DFT results

[r2SCAN meta-GGA] AlAgO2 (P63/mmc, hexagonal), -0.75% isotropic strain within the (11-20) plane: εzz (z normal to the (11-20) plane) = 0.389 %
[MACE-MPA-0 (machine-learned potential)] Ti2B (R3m, rhombohedral): V/N = 13.4 Å^3/atom
[HSEsol] Ge3Sn6C (R3m): V/N = 26.6 Å^3/atom
[r2SCAN meta-GGA] Tl3Ag3Te4Se2 (C2/m, monoclinic): electronic DOS in a window of about ±0.4 eV centered on the Fermi energy = 0.567 states/eV per atom, maximum zone-centre vibrational frequency of the computational cell = 139.0 cm⁻¹, mixing enthalpy with respect to R-3m AgTlSe2 and R-3m AgTlTe2 = 2.953 meV per atom
[TM] CdCa2Sr (P4mm, tetragonal): calculated band gap = 0.00 eV
[WC] ThCa2Te2S2 (Cmmm, orthorhombic): electron band mass = 0.33 m_e
[Hartree-Fock] GaZn2AgSe4 (I-42m, tetragonal), uniaxially strained by +2.4% along [110]: V/N = 26.6 Å^3/atom
[GGA-PBEsol] Zn4Hg2TeSSe4 (C2, monoclinic) (remark: without LO-TO splitting): highest phonon wavenumber at q = 0 (without LO–TO splitting) = 291 cm⁻¹
[r2SCAN meta-GGA] W3SiGe5 (C2, monoclinic): formation energy per atom = 0.16 eV per atom
[GGA-PBEsol] Pt4Ir5CoGd2 (Immm, orthorhombic): magnetization M = 1.26 μ_B/atom
[HSE06 hybrid DFT] AlLa3C (Pm-3m, cubic): calculated band gap = 0.00 eV
[MACE-MPA-0 (machine-learned potential)] CrHf2N3 (Immm, orthorhombic), -0.75% isotropic strain within the (001) plane: lowest zone-centre optic mode frequency (negative when imaginary) = 108.8 cm⁻¹
[HSE06 hybrid DFT] TlInSeBr6 (I-4): calculated band gap = 2.21 eV
[r2SCAN meta-GGA] Cu4ScMg (F-43m, cubic): V/N = 14.3 Å^3/atom
[PET-OMat-S (machine-learned potential)] CoYSi2 (Cmcm, orthorhombic): V/N = 16.2 Å^3/atom
[r2SCAN meta-GGA] tetragonal SiS2 (I-42d, tetragonal), +0.8% isotropic strain within the (110) plane (remark: without LO-TO splitting): highest phonon wavenumber at q = 0 (without LO–TO splitting) = 544 cm⁻¹ [lab value: unstrained SiS2 (bulk chain structure of edge-sharing tetrahedra, Ibam): highest zone-centre phonon = 630 cm⁻¹ (Raman)]